Task: estimate the DFT-LDA result for L21 AlFe₂Mn (remark: not the ground state).
Answer: avg. Fermi velocity v_F 1.108 10⁵ m/s and maximum local spin moment 1.969 μ_B

Task: estimate the DFT (PBEsol) result for Na₂O in Pn3̄m.
Answer: elastic modulus C11 27.10 GPa, elastic modulus C12 31.87 GPa and elastic modulus C44 14.48 GPa

Experimentally, Al1.5Ga0.5O3 (alloy, R-3c) has a band gap of 7.88 eV (film, XPS energy-loss onset).
Q: What does HSE06@PBE give for ordered Al₁.₅Ga₀.₅O₃ in R3?
A: The computed direct gap E_g,dir is 6.360 eV.

Q: What does PET-MAD-S 1.6 (machine-learned potential) give for Al₃Cu₂Ir in Fmm2?
A: The V/N is 14 Å³/atom.